First-principles data

crystal	symmetry	system	experiment	theory	remark	result
C2Cl4S2	P21/c, no. 14	at p = 3 GPa	-	HSE06+D3(BJ)	-	cell volume per atom 19 A^3/atom
CsTlCu2Br4	I222, no. 23	-	-	r2SCAN+SOC	-	electron effective mass 0.87 m_0
EuCo2P2	I4/mmm, no. 139	-	-	LDA (VWN)	-	electronic DOS in a window of about ±0.2 eV centered on the Fermi energy 1.109 states/eV per atom; spin polarization near the Fermi level 57.57 %; largest on-site spin moment 6.510 Bohr magnetons
Ta5Cu	C2/m, no. 12	-	-	WC	-	electronic DOS in a window of about ±0.2 eV centered on the Fermi energy 0.829 states/eV per atom
PdV	Pm-3m, no. 221	-	-	r2SCAN+rVV10	-	formation energy from the elements -0.1 eV/atom
SrCuTeF	P4/nmm, no. 129	-	-	LDA	-	theoretical minimum direct energy gap 1.381 eV
ScTa3Ag4	I4mm	-	-	SOGGA11	-	electronic DOS in a window of about ±0.2 eV centered on the Fermi energy 0.612 states/eV per atom
LaH2I	P-3m1	+3.6% shear strain between [11-20] and [0001]	-	HSE06+D3	-	lowest ω_opt(Γ) (< 0 if imaginary) 33.08 cm^-1
GaAlSb2	R3m, no. 160	at p = 2 GPa	-	optB88-vdW	-	theoretical minimum direct energy gap 0.355 eV
MgSnCl6	R-3, no. 148	-	-	PET-MAD-S 1.6 (machine-learned potential)	-	formation energy from the elements -1.5 eV/atom
Li4HfS4	I-42m, no. 121	-	-	PBEsol+SOC	-	hole eff. mass (directional harmonic avg.) 1.492 m_0; VRH shear modulus G 13.71 GPa; aggregate Young's modulus Y (VRH) 35.08 GPa; elastic modulus C11 60.06 GPa; elastic modulus C12 13.84 GPa
IrPdGe4	P4/mmm, no. 123	using the IrNiGe4 cell parameters	-	BLYP	-	electronic DOS in a window of about ±0.2 eV centered on the Fermi energy 0.259 states/eV per atom
PbSe2 (lead diselenide)	I4/mcm, no. 140	-	-	N12	-	theoretical E_g 0.0 eV
orthorhombic WSnO4	-	(001) biaxial strain, ε = +1%	unstrained WSnO4 (Pnna): highest zone-centre phonon = 778 cm⁻¹ (powder, micro-Raman spectroscopy)	HSE06	without LO-TO splitting	highest phonon wavenumber at q = 0 (without LO–TO splitting) 1000 cm^-1
LiHfPdGa	F-43m, no. 216	-	-	r²SCAN	-	cell volume per atom 15 A^3/atom
Sn2Ge5Si	P3m1, no. 156	+3% [0001] uniaxial strain	-	PET-OMat-S (machine-learned potential)	without LO-TO splitting	highest phonon wavenumber at q = 0 (without LO–TO splitting) 340 cm^-1
CdSn	Pm-3m, no. 221	using the InSn cell parameters	-	LDA	-	electronic DOS in a window of about ±0.2 eV centered on the Fermi energy 0.483 states/eV per atom; avg. Fermi velocity v_F 12.16 10⁵ m/s
HfNb2CN2	Immm, no. 71	-	-	PBEsol	-	lowest ω_opt(Γ) (< 0 if imaginary) 47.99 cm^-1
LaTeF	R-3m, no. 166	-	-	PBEsol	-	formation energy from the elements -2.6 eV/atom
MgZn3Se2Te2	Amm2, no. 38	-	-	PBEsol	-	hole eff. mass (directional harmonic avg.) 0.238 m_0; VRH shear modulus G 21.37 GPa; aggregate Young's modulus Y (VRH) 56.32 GPa; Hill-averaged Poisson ratio 0.318; longitudinal acoustic velocity (polycrystalline average) 3.988 km/s
Rb4SeSO6	P3m1, no. 156	-	-	r²SCAN	doubtful	hole eff. mass (directional harmonic avg.) 5.214 m_0
Sr2CuO4	I4/mmm, no. 139	at p = 8 GPa	-	r2SCAN+D3(BJ)	-	electronic DOS in a window of about ±0.2 eV centered on the Fermi energy 0.208 states/eV per atom
Fe2Zn2Ge	P-3m1	-	-	HSEsol	-	cell volume per atom 15 A^3/atom
Hf2AgGa	Fm-3m	-	-	LDA	-	electronic DOS in a window of about ±0.2 eV centered on the Fermi energy 0.430 states/eV per atom; avg. Fermi velocity v_F 2.450 10⁵ m/s
BeZn4S5	I-4m2, no. 119	(001) biaxial strain, ε = -1.2%	-	HISS	without LO-TO splitting	highest phonon wavenumber at q = 0 (without LO–TO splitting) 595 cm^-1
TaPtCu4	F-43m, no. 216	-	-	HSE06	doubtful: it includes the strain energy of another functional's geometry	formation energy from the elements -0.2 eV/atom
ZnIn2S2Te2	P1	-	-	MACE-MPA-0 (machine-learned potential)	-	bulk elastic modulus 30 GPa
CdSc2S4	P-42m	-	-	r²SCAN	-	cell volume per atom 26 A^3/atom
NbO (niobium monoxide)	Pm-3m, no. 221	(110) biaxial strain, ε = +3%	unstrained NbO (Pm-3m): volume = 12.44 Å³/atom (diffraction)	SOGGA11	-	cell volume per atom 13 A^3/atom
BaAg2SiS2Te2	C2	-	-	PBEsol	-	formation energy from the elements -0.7 eV/atom
Sr2RhGaN	P4/mmm, no. 123	-	-	HSE06	doubtful: it includes the strain energy of another functional's geometry	formation energy from the elements -0.4 eV/atom
YScSn	P4/nmm, no. 129	-	-	HSEsol	-	bulk elastic modulus 73 GPa